Calculated properties

* beta-BaCu2S2: r²SCAN atomic volume 19.1 Å³/atom; vs experiment: BaCu2S2 (Pnma): volume 19.67 Å³/atom (diffraction)
* Al6 Cu4 Ga2 Zr1 [Immm]: GGA-PBE atomic volume 14.9 Å³/atom
* Al2 Ca1 Cu1 [R-3m]: r²SCAN atomic volume 18.5 Å³/atom
* Ga1 H2 Rb1 [Pnma]: r²SCAN atomic volume 20.0 Å³/atom; vs experiment: volume 19.94 Å³/atom (298 K, diffraction)